r2SCAN+D4 run on BiSiTe₃ (space group R3̄, #148) finished: ΔE_f = -0.23 eV per atom
DFT (r2SCAN) run on Fe2Se5 (space group Cmm2) finished: cell volume per atom = 28.1 A^3/atom
DFT (r2SCAN) run on Na₅(O₂)₃ (space group I4̄m2, #119) finished: magnetic moment = 0.09 Bohr magnetons per atom
r2SCAN+U run on Li₁₁Mn₂Rh₇O₂₀ (space group P1̄, #2) (remark: the magnetic order is undecided) finished: magnetic moment = 0.00 Bohr magnetons per atom
DFT (r2SCAN) run on Na₃GdO₃ (space group Pm3̄m, #221) finished: theoretical VBM–CBM gap = 1.52 eV
DFT (r2SCAN) run on RbMoF₄ (space group P4/mbm, #127) finished: cell volume per atom = 17.2 A^3/atom
DFT-LDA run on Li₂GeO₃ (lithium metagermanate) (space group Cmc2₁, #36) finished: cell volume per atom = 10.1 A^3/atom; vs lab value: volume = 10.66 Å³/atom (diffraction)
DFT (r2SCAN) run on ScCoNiH₆ (space group P6̄m2, #187) finished: cell volume per atom = 6.8 A^3/atom
DFT (r2SCAN) run on Th₄Pa₃Ru₃ (space group Cmcm, #63) finished: K_0 = 80 GPa
r2SCAN+rVV10 run on RbLuHf₂O₆ (space group P2₁/m, #11) finished: magnetic moment = 0.00 Bohr magnetons per atom
DFT (r2SCAN) run on ZnBe5N4 (space group R3m) finished: cell volume per atom = 7.5 A^3/atom
DFT (PBE) run on Ba₂SrMoO₆ (space group Fm3̄m, #225) finished: mass per unit volume = 5.67 g/cm³, decomposition energy (negative if stable) = 1 meV/atom, energy of cohesion = 5.64 eV per atom
rev-vdW-DF2 run on RbH₂SI (space group Pmma, #51) finished: theoretical VBM–CBM gap = 3.55 eV
DFT (r2SCAN) run on BaHg₂Sn₂ (space group P4₂/mnm, #136) finished: mass per unit volume = 8.61 g/cm³, decomposition energy (negative if stable) = 108 meV/atom, energy of cohesion = 2.26 eV per atom, DOS(E_F) = 0.50 per eV per atom
a study of an altermagnet's splitting in HSE06 (with r2SCAN+rVV10's k-mesh correction) run on MgMnSe₂ (space group Pna2₁, #33) (remark: from a coarse k-mesh) finished: average altermagnetic splitting ⟨ΔE⟩ from HSE06 = 0.009 eV
DFT (r2SCAN) run on ScNi₂Sb (space group Fm3̄m, #225) finished: magnetic moment = 0.00 Bohr magnetons per atom